Computed values

ordered CaSe0.5Te0.5 [R3m, #160], (11-20) surface plane, 9.5 Å film by HSE06@PBE -> computed band gap 3.20 eV
AlIn2N4Sc [Pmm2, #25] by HSE -> computed band gap 1.92 eV
In2AlPSb2 [Imm2] by GGA-PBE -> computed band gap 0.17 eV
ordered Si0.875Ge0.125 [Cm, #8] by DFT-LDA -> computed band gap 0.27 eV
alpha-quartz O2Si, (0001) surface plane, 9.1 Å film by HSE06@PBE -> computed band gap 5.54 eV [expt.: bulk O2Si (quartz, P3121): band gap 9.0 eV (approximate)]
As2Cd2O7, (110)-oriented film, about 11 Å thick, with Se for the outermost O by GGA-PBEsol -> computed band gap 1.62 eV
AlBP2, two-dimensional (2D) nanosheet by HSE -> computed band gap 2.27 eV
Al2GaInN4 [Pm, #6] by HSE06@PBE -> computed band gap 3.07 eV
AsNiSi [F-43m, #216], (110) surface plane, 9.9 Å film by revPBE -> computed band gap 0.00 eV
WC-type NV, (11-20) surface plane, 8.1 Å film by DFT-LDA -> computed band gap 0.00 eV [expt.: bulk NV (NaCl type, Fm-3m): band gap 0 eV (a metal, no gap)]
Bi2Sb2Se3Te3 [Cm, #8] by PBEsol+D3 -> computed band gap 0.21 eV
SnSSe [Pmn21], sheet, 1 layer by GLLB-SC -> computed band gap 1.79 eV [expt.: SnSSe (alloy, P-3m1): band gap 1.59 eV (nanostructure, diffuse reflectance)]